Computed values

Within r2SCAN, InHg2Li2 (P4/mbm) is found to have an average volume per atom of 20.0 Å³/atom.

Ta3N4 (Pm-3m) was studied in r2SCAN, where its average volume per atom equals 11.2 Å³/atom.

ZnHfGeSi (P4/nmm) was studied in r2SCAN, where its average volume per atom equals 16.3 Å³/atom.

NiNa2O2 (Immm) was studied in r2SCAN+rVV10, where its average volume per atom equals 12.0 Å³/atom. In experiments on NiNa2O2 (Cmc21), the volume is 11.84 Å³/atom (diffraction).